compound	symmetry	system	functional	result	experimental value
TiTaAu	P4/nmm	-	TM	density of electronic states g(E) within roughly 0.2 eV on either side of the Fermi level 0.913 states/eV per atom	-
MoAs (molybdenum monoarsenide)	P6_3/mmc	-	DFT-PBEsol	density of electronic states g(E) within roughly 0.2 eV on either side of the Fermi level 0.482 states/eV per atom	-
Mg2Rh3In	Cmmm	-	DFT (LDA)	density of electronic states g(E) within roughly 0.2 eV on either side of the Fermi level 0.408 states/eV per atom	-
ZrRuIr6	P4/mmm	-	LDA (VWN)	density of electronic states g(E) within roughly 0.2 eV on either side of the Fermi level 0.812 states/eV per atom	-
Pt3Cd	Pm-3m	lattice fixed to that of Pt3In	DFT-r2SCAN	density of electronic states g(E) within roughly 0.2 eV on either side of the Fermi level 0.893 states/eV per atom; average Fermi velocity 4.467 10⁵ m/s	-
Ti5Pd	P4/mmm	-	HISS+SOC	density of electronic states g(E) within roughly 0.2 eV on either side of the Fermi level 0.609 states/eV per atom	-
SnSi7	P3m1	-0.8% axial strain in the [1-100] direction	DFT-r2SCAN	density of electronic states g(E) within roughly 0.2 eV on either side of the Fermi level 0.066 states/eV per atom; ΔE vs. the undeformed cell 0.549 meV atom⁻¹; uniaxial stress (+ tensile, − compressive) -1.048 GPa	-
MoAlB4	P6/mmm	-2.4% axial strain in the [1-100] direction	OFR2	density of electronic states g(E) within roughly 0.2 eV on either side of the Fermi level 0.367 states/eV per atom; ΔE vs. the undeformed cell 8.434 meV atom⁻¹; uniaxial stress (+ tensile, − compressive) -13.02 GPa	-
MgPdCuGa	F-43m	-	BLYP	density of electronic states g(E) within roughly 0.2 eV on either side of the Fermi level 0.313 states/eV per atom; average Fermi velocity 10.79 10⁵ m/s	-
L12 Ni3Co	Pm-3m	+2.4% biaxial strain in the (001) plane	SOGGA	density of electronic states g(E) within roughly 0.2 eV on either side of the Fermi level 1.545 states/eV per atom; average Fermi velocity 2.152 10⁵ m/s; spin polarisation of the electronic states near the Fermi level -79.58 %; largest atomic spin magnetic moment 1.697 μ_B; ΔE vs. the undeformed cell 10.23 meV atom⁻¹; half-trace of the in-plane stress tensor (compression negative) 6.095 GPa	unstrained Ni3Co (alloy, Fm-3m): ordered moment = 1.9 μB (for Co, neutron diffuse scattering)
CdSn2Se2Te	P3m1	-	DFT-r2SCAN	density of electronic states g(E) within roughly 0.2 eV on either side of the Fermi level 0.023 states/eV per atom	-
Hf5Co	P4/mmm	-	DFT-HSE06	density of electronic states g(E) within roughly 0.2 eV on either side of the Fermi level 0.807 states/eV per atom; Hill shear modulus 50.17 GPa; Hill Young's modulus E_H 132.1 GPa; C11 180.8 GPa; C12 94.28 GPa; C13 94.85 GPa	-
Ba2TaSnO6	P4/mmm	ε = +1.5% along [110], all other strain components zero	DFT-PBEsol	density of electronic states g(E) within roughly 0.2 eV on either side of the Fermi level 0.096 states/eV per atom; ΔE vs. the undeformed cell 2.594 meV atom⁻¹; uniaxial stress (+ tensile, − compressive) 3.820 GPa	-
LaBiTiAlO6	R3	-	PBEsol+SOC	density of electronic states g(E) within roughly 0.2 eV on either side of the Fermi level 0.380 states/eV per atom; largest atomic spin magnetic moment 0.588 μ_B; largest orbital moment magnitude on any atom 0.015 μ_B	-
BaAg2Ga	R-3m	-	SCAN	density of electronic states g(E) within roughly 0.2 eV on either side of the Fermi level 0.488 states/eV per atom; average Fermi velocity 6.224 10⁵ m/s	-
MoAu3	P63/mmc	on the lattice of MoIr3	DFT-PBEsol	density of electronic states g(E) within roughly 0.2 eV on either side of the Fermi level 0.974 states/eV per atom	-